| formula | space group | case | theory | remark | result | experimental value |
|---|---|---|---|---|---|---|
| ScRhAu2 | I4/mmm | (100) surface, 3.9 Å film | r2SCAN meta-GGA | doubtful | D(E) averaged from about 0.2 eV below to about 0.2 eV above EF 0.439 states/eV per atom | - |
| orthorhombic Mg2PN3 | Cmc21 | In substitutional on Mg (In_Mg), 1 in every 16 substituted | r2SCAN0 | - | theoretical largest gap near EF 2.893 eV; theoretical gap between the highest occupied and lowest unoccupied levels 2.008 eV; total magnetic moment per cell 1 μB; largest local magnetic moment (spin contribution) 0.167 μB | undoped Mg2PN3 (Cmc21): optical gap = 5.0 eV (at an unstated temperature, by diffuse reflectance spectroscopy) |
| tetragonal Mg2TiGa | P4/mmm | Sc substitutional on Ti (Sc_Ti), 1 in every 8 substituted | rMS-RPBEl | doubtful: it includes the strain energy of another functional's geometry | substitution energy E_sub -0.57 eV | - |
| cubic Cs3IrH6 | Fm-3m | (110) face, film thickness 9.5 Å | r2SCAN meta-GGA | - | CBM depth below vacuum 1.33 eV | - |
| trigonal NaBa3Ta2O9 | P-3m1 | - | r2SCAN meta-GGA | - | lattice parameter a 5.881 Å; unit-cell parameter c 7.313 Å | - |
| trigonal YSc4GaN6 | P3m1 | - | HSE06 hybrid DFT | - | theoretical band gap 1.24 eV | - |
| rhombohedral Ba2PtCuZn6 | R-3m | - | r2SCAN meta-GGA | - | D(E) averaged from about 0.2 eV below to about 0.2 eV above EF 0.507 states/eV per atom | - |
| rhombohedral K2HF | R-3m | - | HISS | - | conduction-band effective mass 0.57 m_e | - |
| tetragonal Mg2Ru2Sn | P4/mbm | - | HSE06 hybrid DFT | doubtful: it includes the strain energy of another functional's geometry | formation energy -0.14 eV atom⁻¹ | - |
| BaAg6In6 | C2/m | neutral In vacancy (site 2 of 3), 26-atom cell, from the pure elements | DFT (PBEsol) | - | formation energy E_f 1.32 eV | - |
| orthorhombic HfZr5In6 | Immm | - | MACE-MPA-0 (machine-learned potential) | - | bulk modulus B 103 GPa | - |
| rhombohedral Bi4As3 | R-3m | Sb substitutional on Bi (Sb_Bi) (3-fold site), 1 in every 16 substituted | BEEF-vdW | doubtful: it includes the strain energy of another functional's geometry | substitution energy E_sub -0.22 eV | - |
| tetragonal Zr3Pd5 | P4/mmm | neutral Pd vacancy defect (Vac_Pd) (site 1 of 3), zirconium-rich, 32 atoms/cell | MACE-MPA-0 (machine-learned potential) | - | formation energy E_f 1.22 eV | - |
| triclinic manganese thiochromite | P-1 | neutral Cr vacancy defect (Vac_Cr), 28-atom supercell, elemental reference states | r2SCAN meta-GGA | doubtful: it includes the strain energy of another functional's geometry | formation energy E_f 3.34 eV | - |
| rhombohedral RbLaSe2 | R-3m | (11-20) face, film thickness 17.6 Å | r2SCAN meta-GGA | - | surface formation energy 0.60 J m-2 | - |
| tetragonal Hf8Sn | I4/mmm | (100) face, film thickness 14.2 Å | HSE06 hybrid DFT | - | electron work function 3.50 eV | - |
| rhombohedral Mg3Ni2In2 | R-3m | neutral In vacancy defect (Vac_In), 28-atom supercell, elemental reference states | PET-OMat-S (machine-learned potential) | - | formation energy E_f 1.64 eV | - |
| hexagonal Ti3Se4 | P63/m | Ga substitutional on Ti (Ga_Ti), doped with 16.7% gallium | DFT (PBEsol) | - | D(E) averaged from about 0.4 eV below to about 0.4 eV above EF 0.645 states/eV per atom | - |
| Y6NiBr10 | P-1 | Te substituting for Br (site 4 of 5), 1 in 20 | HSE06 hybrid DFT | - | lattice parameter a 7.335 Å; b lattice parameter 9.063 Å; unit-cell parameter c 9.187 Å; avg. dopant–NN distance (2 neighbors) 2.874 Å; ΔV/V (per-atom volumes) 0.455 % | - |
| tetragonal Sc2HfGa | P4/mmm | (110) face, film thickness 9.0 Å | PET-MAD-S 1.6 (machine-learned potential) | - | surface formation energy 1.33 J m-2 | - |
| MgCdSeTe | R3m | - | OFR2 | - | conduction-band effective mass 0.14 m_e | - |
| orthorhombic BaBF5 | Pmn21 | Si substitutional on B (Si_B), 1 in every 4 substituted | HSE06 hybrid DFT | - | theoretical largest gap near EF 4.735 eV; theoretical gap between the highest occupied and lowest unoccupied levels 3.169 eV; total magnetic moment per cell 1 μB; largest local magnetic moment (spin contribution) 0.159 μB | - |
| GeO2 | Pnma | - | r2SCAN meta-GGA | doubtful: it relaxed to a cell whose proportions differ from the given one's by over 8% | formation energy -1.74 eV atom⁻¹ | GeO2 (quartz type, P3121): formation enthalpy = -131.7 kcal/mol, or -1.904 eV/atom |
| rhombohedral ordered Hg0.25Zn0.75Se0.5Te0.5 | R3m | As substitutional on Se (As_Se) (next to 1 Hg and 3 Zn), doped with 12.5% arsenic | r2SCAN meta-GGA | doubtful: the moment doesn't fit the electron count, so bands are partly filled on this k-mesh | total magnetic moment per cell 0.556 μB; largest local magnetic moment (spin contribution) 0.084 μB | - |